With DFT-r2SCAN, we obtain for LiLuNiGe (F-43m) a mean atomic volume of 14.6 Å3/atom.

With PET-OMAD-S (machine-learned potential), we obtain for Ta2O5 (C2/m) (at 3 GPa) a mean atomic volume of 13.2 Å3/atom. As measured, Ta2O5 (Pmmm) at ambient pressure has a volume of 12.73 Å³/atom (diffraction).